{"formula": "antiperovskite Co₃CuN", "xc": "vdW-DF-C09", "cell volume per atom [Å3/atom]": 10.1}
{"formula": "wurtzite ZnO", "sg": "P63mc", "case": "+1.2% biaxial strain in the (10-10) plane", "xc": "GGA-PBEsol", "cell volume per atom [Å3/atom]": 11.9, "observed": "unstrained ZnO (P63mc): volume 11.80 Å³/atom (diffraction)"}
{"formula": "Li14P2N6O3", "sg": "P-3", "case": "+2.4% biaxial strain in the (0001) plane", "xc": "WC", "theoretical band-gap energy [eV]": 3.57}
{"formula": "GeMg₃O₄", "sg": "R3̄m", "xc": "MS-PBEl", "m_e* [mₑ]": 1.01}